Task: estimate the r²SCAN, against HSE06's band edges result for interstitial C in La3InO6 (space group Cmc21).
Answer: defect's donor level, below the conduction-band bottom 0.92 eV, defect's acceptor level, above the valence-band top 3.55 eV and defect's deepest level, from the nearer band edge 2.00 eV

Task: estimate the DFT-PBEsol result for YTi2Ga4 (space group I4/mmm).
Answer: bulk modulus 106 GPa

Task: estimate the DFT-r2SCAN result for HgAu2SiSe2S2 (space group #5).
Answer: magnetic moment 0.00 μB per atom

Task: estimate the DFT-r2SCAN result for the (0001) Zr5ZnSn3 surface (space group #193).
Answer: surface energy 1.64 J/m²

Q: What does r²SCAN+U+rVV10 give for Fe2(C2O4)(HPO4)2·2H2O (space group #2)?
A: The shear modulus is 23 GPa and the Young's modulus is 60 GPa.

Q: What does band alignment in G0W0 (on r²SCAN's bands) give for the (11-20) SrAl2Sb2O7 surface (space group #155)?
A: The ionisation energy by G0W0 is 7.74 eV and the electron affinity by G0W0 is 2.18 eV.

Q: What does DFT-r2SCAN give for TbPd5Sn (space group #123)?
A: The energy of the cheapest swap of two unlike atoms is 2.11 eV.

Task: estimate the DFT-r2SCAN result for the (130) Zr3GeO surface (space group #63).
Answer: work function 3.64 eV

Q: What does the study of adsorption in HSE06 (starting from r²SCAN's structures) give for the (010) surface of Ca2SnO4 (space group Pbam)?
A: The adsorption energy of H by HSE06 is 0.10 eV.

Q: What does DFT-PBEsol give for the (11-26) surface of SrCu2Ga (space group R-3m)?
A: The surface energy is 1.01 J/m².

Q: What does r²SCAN+rVV10 give for PbTiO4 (space group #109)?
A: The magnetic moment is 0.00 μB per atom.

Q: What does derived from a search for surface states (r²SCAN) give for Ti3SnO8 (space group #3)?
A: The share of the crystal's semilocal gap that the face keeps is 89 %.

Q: What does DFT-r2SCAN give for the (10-10) KAg2In3 surface (space group #191) (remark: perhaps lowered by a distortion)?
A: The surface energy is 0.47 J/m².

Task: estimate the DFT-r2SCAN result for ErV2Al20 (space group Fd-3m).
Answer: density 3.62 g/cm³, energy above competing phases -10 meV/atom and states at Fermi level 0.34 per eV per atom

Q: What does B3LYP give for SrMg7Hg8O16 (space group #12)?
A: The computed band gap is 3.76 eV.

Q: What does DFT-r2SCAN give for the (10-14) CaZrN2 surface (space group #166)?
A: The ionization energy is 3.44 eV.

Task: estimate the r²SCAN+rVV10 result for Bi2Te3-type In2Te3.
Answer: density 6.57 g/cm³, energy above competing phases 50 meV/atom, cohesive energy 2.93 eV/atom and states at Fermi level 0.22 per eV per atom
Experimentally, In2Te3 (F-43m) has a density of 5.798 g/cm³ (X-ray) and a cohesive energy of 2.72 eV per atom (heats of formation).

Task: estimate the r²SCAN+rVV10 result for the (130) surface of Sr2ZnP2 (space group Cmc21).
Answer: ionization energy 3.23 eV

Task: estimate the r²SCAN+U result for GeV2O6 (space group P-1).
Answer: shear modulus 69 GPa and Young's modulus 181 GPa

Q: What does r²SCAN+U+rVV10 give for pyrophanite (MnTiO3) (space group R-3)?
A: The bulk modulus is 181 GPa.
In the lab, it shows a bulk modulus of 170 GPa.

Task: estimate the r²SCAN+rVV10 result for Zr3Zn5 (space group P4/mmm).
Answer: bulk modulus 107 GPa

Q: What does DFT-r2SCAN give for SrPdIn4 (space group #63)?
A: The computed band gap is 0.00 eV.

Q: What does DFT-r2SCAN give for NiRhAs6 (space group #12)?
A: The density is 6.79 g/cm³, the energy above competing phases is 31 meV/atom, the cohesive energy is 3.74 eV/atom and the states at Fermi level is 0.39 per eV per atom.

Q: What does DFT-r2SCAN give for Hf5TaC4 (space group #12)?
A: The density is 12.90 g/cm³, the energy above competing phases is 102 meV/atom, the cohesive energy is 7.84 eV/atom and the states at Fermi level is 0.50 per eV per atom.

Task: estimate the DFT-r2SCAN result for Fe53Ni (space group #155).
Answer: largest atomic moment 3.11 μB, magnetisation 2.60 T, size of the spin polarisation at Fermi level 51 % and lead of parallel spins over the best other order 41 meV per magnetic atom

Task: estimate the DFT-r2SCAN result for ThCoSi3 (space group I4mm).
Answer: magnetic moment 0.00 μB per atom

Task: estimate the r²SCAN+U result for the (-111) AgFeV2O7 surface (space group #2).
Answer: surface energy 0.48 J/m²

Q: What does r²SCAN+rVV10 give for ordered SrZr0.75Ti0.25O3 (space group #2)?
A: The volume is 13.3 Å³ per atom.

Q: What does DFT-r2SCAN give for the (11-20) surface of U2Al (space group P6/mmm)?
A: The surface energy is 1.34 J/m².

Task: estimate the DFT-r2SCAN result for the (011) Sm3Cu6Sn5 surface (space group #71).
Answer: work function 4.14 eV

Task: estimate the DFT-r2SCAN result for Mg3TeSe2 (space group #164).
Answer: electronic permittivity by r2SCAN 6.42

Q: What does DFT-r2SCAN give for the (11-2) Cu2MgSiTeSe3 surface (space group #8)?
A: The surface energy is 0.44 J/m².